First-principles data

Calculations on ZrMo3S7Cl (P1) (close pair) with r2SCAN+D3(BJ) yield an a-axis lattice constant of 6.503 Å, a b of 6.520 Å, a c lattice constant of 12.77 Å and a d_min(Cl–Cl) of 3.173 Å.

Calculations on ZnAu6Nb (P4/mmm) with r2SCAN yield an a-axis lattice constant of 4.133 Å, a c lattice constant of 8.082 Å, a ρ_calc of 16.11 g/cm^3, an average nearest-neighbor distance of 2.888 Å and a mean Zn–neighbor distance (12 nearest neighbors) of 2.898 Å.

With r2SCAN, we obtain for Pt substituting for Ir (site 1 of 2) in BaIr (P63/mmc) (1 in 16) an a-axis lattice constant of 4.405 Å, a c lattice constant of 18.08 Å, a mean distance between the dopant and its 3 nearest neighbours of 2.660 Å and a relative variation of the volume per atom of 0.515 %.

Calculations on SnGe3Se2Te2 (Cm) with PBEsol yield an a-axis lattice constant of 7.126 Å, a b of 4.109 Å, a c lattice constant of 13.94 Å, a ρ_calc of 6.191 g/cm^3, an average nearest-neighbor distance of 2.801 Å and a mean Se–neighbor distance (6 nearest neighbors) of 2.873 Å.

With PBEsol, we obtain for Ni6Pd (I4/mmm) an a-axis lattice constant of 2.527 Å and a c lattice constant of 24.23 Å.

Calculations on a W_Ga center in MAX-phase GaTi2N (1 of 8 replaced) with r2SCAN yield an a-axis lattice constant of 2.990 Å, a c lattice constant of 13.36 Å, a mean distance between the dopant and its 12 nearest neighbours of 2.883 Å and a relative variation of the volume per atom of -0.072 %.

Calculations on an As_O center (3-fold site) in cotunnite HfO2 (Pnma) (1 of 16 replaced) with HSE06 yield an a-axis lattice constant of 5.714 Å, a b of 3.354 Å, a c lattice constant of 6.596 Å, a mean distance between the dopant and its 3 nearest neighbours of 2.542 Å and a relative variation of the volume per atom of 6.458 %.

With HSE06, we obtain for a Cl_O center in IrBa2O4 (P4/mmm) (1 of 16 replaced) (remark: not the ground state) an a-axis lattice constant of 6.113 Å, a c lattice constant of 3.665 Å, a d_avg (doped site to nearest atom) of 2.461 Å and a relative variation of the volume per atom of 1.990 %.

When NbRb2Cl6 (Fm-3m) is measured, a = 10.074 Å (300 K, powder X-ray diffraction). With r2SCAN, we obtain for NbRb2Cl6 (Fm-3m) an a-axis lattice constant of 10.07 Å, a ρ_calc of 3.100 g/cm^3, an average nearest-neighbor distance of 2.672 Å and a shortest interatomic distance of 2.417 Å.

With r2SCAN, we obtain for Co8MoNb2Ta (Cm) an a-axis lattice constant of 8.261 Å, a b of 4.769 Å and a c lattice constant of 8.271 Å.

Calculations on a Mo_Sc center (13-fold site) in ZnSc3N (Imma) (x_Mo = 4.17%) with PBEsol yield an a-axis lattice constant of 6.146 Å, a b of 8.595 Å, a c lattice constant of 6.126 Å, a mean distance between the dopant and its 2 nearest neighbours of 2.159 Å and a relative variation of the volume per atom of -0.956 %.

Calculations on Al5ZnS8 (F-43m) with r2SCAN yield an a-axis lattice constant of 10.02 Å.

Calculations on AgPd5Ca6 (Cmmm) with r2SCAN yield an a-axis lattice constant of 5.004 Å, a b of 15.01 Å, a c lattice constant of 7.042 Å, a ρ_calc of 5.526 g/cm^3, an average nearest-neighbor distance of 3.026 Å and a shortest interatomic distance of 3.010 Å.

With r2SCAN, we obtain for Fe substituting for Ta (12-fold site) in Ta3B2 (P4/mbm) (1 in 18) an a-axis lattice constant of 6.148 Å, a c lattice constant of 3.274 Å, a mean distance between the dopant and its 12 nearest neighbours of 2.676 Å and a relative variation of the volume per atom of -1.489 %.

Calculations on AlY4S3 (Cmmm) with r2SCAN yield an a-axis lattice constant of 8.173 Å, a b of 11.40 Å and a c lattice constant of 3.902 Å.

With r2SCAN, we obtain for an Ag_In center (site 1 of 2) in In5Ti2 (P4/mbm) (1 of 20 replaced) an a-axis lattice constant of 10.04 Å, a c lattice constant of 2.967 Å, a mean distance between the dopant and its 10 nearest neighbours of 2.942 Å and a relative variation of the volume per atom of -0.481 %.

With r2SCAN, we obtain for an As_N center (next to 5 Ta) in MoTa5N6 (P31m) (1 of 18 replaced) an a-axis lattice constant of 5.266 Å, a c lattice constant of 5.849 Å, a mean distance between the dopant and its 5 nearest neighbours of 2.392 Å and a relative variation of the volume per atom of 3.854 %.

Calculations on a Fe_Ru center (next to 7 Ru and 6 Si) in Ru5Si3 (Pbam) (1 of 20 replaced) with r2SCAN yield an a-axis lattice constant of 5.280 Å, a b of 9.813 Å, a c lattice constant of 3.980 Å, a mean distance between the dopant and its 13 nearest neighbours of 2.693 Å and a relative variation of the volume per atom of 0.226 %.

With r2SCAN, we obtain for a N_C center (site 7 of 8) in MoW2Si5C8 (R3m) (x_N = 3.12%) an a-axis lattice constant of 3.091 Å, a c lattice constant of 65.31 Å, a mean distance between the dopant and its 4 nearest neighbours of 1.982 Å and a relative variation of the volume per atom of -0.372 %.

With rVV10, we obtain for a Lu_In center in InSiTe3 (P-31m) (1 of 6 replaced) an a-axis lattice constant of 7.223 Å, a c lattice constant of 7.188 Å, a mean distance between the dopant and its 6 nearest neighbours of 3.075 Å and a relative variation of the volume per atom of 0.475 %.

With r2SCAN, we obtain for a La_Ti center (15-fold site) in Ti5Ge3 (P63/mcm) (1 of 20 replaced) an a-axis lattice constant of 7.598 Å, a c lattice constant of 5.269 Å, a mean distance between the dopant and its 15 nearest neighbours of 3.174 Å and a relative variation of the volume per atom of 3.559 %.

With PBEsol, we obtain for a Zn_Fe center (site 2 of 2) in NiIr7Fe4 (P-3m1) (x_Zn = 6.25%) an a-axis lattice constant of 2.662 Å, a c lattice constant of 25.35 Å, a mean distance between the dopant and its 12 nearest neighbours of 2.644 Å and a relative variation of the volume per atom of 0.430 %.

Calculations on Co3Se4O10Cl2 (C2/m) with r2SCAN yield an a-axis lattice constant of 7.241 Å, a b of 13.96 Å and a c lattice constant of 5.863 Å.

With r2SCAN, we obtain for a Ga_Cr center in bcc Cr (1 of 32 replaced) an a-axis lattice constant of 2.826 Å, a mean distance between the dopant and its 8 nearest neighbours of 2.514 Å and a relative variation of the volume per atom of 0.729 %.